[rSCAN] Ba₂AuP (Fm3̄m): calculated E_gap = 0.87 eV
[r2SCAN+D4] In₂AlP₂As (Cm): me* = 0.10 m₀
[LDA] cotunnite HfO2 (Pnma), -2.4% biaxial strain in the (001) plane: mean atomic volume = 9.2 Å³ per atom [expt.: unstrained HfO2 (P21/c): volume 11.53 Å³/atom (diffraction)]
[PET-OMAD-S (machine-learned potential)] Mg₂CdZnSeS₃ (Cm): mean atomic volume = 23.0 Å³ per atom
[HSE] Zr₂InAl (P4/mmm), +1% biaxial strain in the (100) plane: mean density of states in a window of roughly ±0.2 eV centred on EF = 0.512 states/eV per atom, average Fermi velocity = 5.196 10⁵ m/s, E_strain = 2.943 meV per atom, mean in-plane stress σ∥ (positive = tensile) = 2.174 GPa
[GGA-PBEsol] Ge₇C (Amm2): mean density of states in a window of roughly ±0.2 eV centred on EF = 0.137 states/eV per atom
[r²SCAN] Sc₃Ir₂In₃ (P6̄2m), on the lattice of Ti3Ir2In3: mean NN distance = 2.756 Å, ⟨d⟩ from the Sc site to its 12 NNs = 2.913 Å
[PET-MAD-S 1.6+D3(BJ) (machine-learned potential)] MgAs₄ (P2₁/c): E_form = -0.30 eV per atom [expt.: MgAs4 (P41212): formation enthalpy -126 kJ/mol, or -0.261 eV/atom (298 K)]
[OFR2] Ag₂Cu₃Al₃ (R32), on the lattice of Ag2Zn3Al3: mean density of states in a window of roughly ±0.2 eV centred on EF = 0.335 states/eV per atom
[MS2] TiAu₂Cu (P4mm): magnetization M = 0.21 μB per atom
[BEEF-vdW] AgGaSeTe (I2₁2₁2₁), on the lattice of AgInSeTe (remark: doubtful: the gap is so narrow that the bands may be crossed or inverted): calculated min. direct gap = 0.046 eV
[r²SCAN] Ca2Co4B4ON (Cmmm) (remark: without LO-TO splitting): maximum zone-center phonon frequency (no LO-TO splitting) = 1157 cm^-1
[HISS] Ca₄Zn₂Ni₃Ru (Cm): calculated E_gap = 0.00 eV
[GGA-PBEsol] K₂MgTiTe₄ (I4̄2m): second-order elastic constant C13 = 11.31 GPa, second-order elastic constant C33 = 52.43 GPa, second-order elastic constant C44 = 10.26 GPa, Poisson's ratio (Hill) = 0.277, longitudinal wave speed cL in a polycrystal = 2.845 km/s, polycrystalline transverse sound velocity = 1.580 km/s
[GGA-PBEsol] Au₂CuSbSe₄ (I4̄2m), at 0.5 GPa: mean density of states in a window of roughly ±0.2 eV centred on EF = 0.460 states/eV per atom
[HSE] LuAsTe (P4/nmm): lowest Γ-point phonon frequency excluding acoustic modes (imaginary reported as negative) = -113.8 cm^-1
[r2SCAN+SOC] PtRh₃ (Pmm2): mean atomic volume = 14.2 Å³ per atom
[r²SCAN] silver aluminium oxide (AgAlO₂) (P6₃/mmc), +1% uniaxial strain along [0001]: mean atomic volume = 11.1 Å³ per atom [expt.: unstrained AgAlO2 (P63/mmc): volume 11.09 Å³/atom (diffraction)]
[GGA-PBEsol] V₂W₂CN₃ (Pmm2): θD from the mean sound velocity = 720.1 K
[GGA-PBEsol] YVOSe₂ (C2/m), at 5 GPa: mean density of states in a window of roughly ±0.2 eV centred on EF = 0.703 states/eV per atom, near-EF spin polarization = 93.37 %, max. atomic spin moment ms = 1.678 μB
[HSE] Ta8AlGaGe2 (P422), +1.2% biaxial strain in the (001) plane (remark: doubtful): E_strain = 6.174 meV per atom
[r2SCAN+D3(BJ)] HSbS₂ (C2/m): minimum first-shell distance around H = 1.351 Å, longest H bond length in the first coordination shell = 1.351 Å
[PET-OMat-S (machine-learned potential)] Ag₂Ni₂AsP (P4mm) (remark: without LO-TO splitting): maximum zone-center phonon frequency (no LO-TO splitting) = 304 cm^-1
[LDA] cadmium selenogallate (CdGa₂Se₄) (P4̄2m): E_form = -0.57 eV per atom
[LDA] Cu₃SbTe₄ (I4̄2m): mean density of states in a window of roughly ±0.2 eV centred on EF = 0.364 states/eV per atom
[r2SCAN+D3(BJ)-ATM] LaRh₂B₂C (I4/mmm): E_form = -0.68 eV per atom
[GGA-PBEsol] cobalt monoboride (CoB) (Pnma), -3% biaxial strain in the (010) plane: lowest Γ-point phonon frequency excluding acoustic modes (imaginary reported as negative) = 210.9 cm^-1
[GGA-PBEsol] FrCsAt₂ (P4/mmm), +1.6% biaxial strain in the (001) plane: calculated E_gap = 2.55 eV
[PET-MAD-S 1.6 (machine-learned potential)] Rb2PbCd2Te4 (C2/m), on the lattice of Rb2PbCd2Se4 (remark: without LO-TO splitting): maximum zone-center phonon frequency (no LO-TO splitting) = 181 cm^-1
[GGA-PBEsol] InAl2NAs2 (Cm): polycrystalline transverse sound velocity = 2.898 km/s, θD from the mean sound velocity = 359.8 K
[r²SCAN] Ti₂ZnN (P6₃/mmc), +2.4% uniaxial strain along [1-100], other dimensions held (remark: without LO-TO splitting): maximum zone-center phonon frequency (no LO-TO splitting) = 607 cm^-1
[HSE06+BSE] MgZnS2 (P3m1): refractive index at 589 nm including excitonic effects = 2.429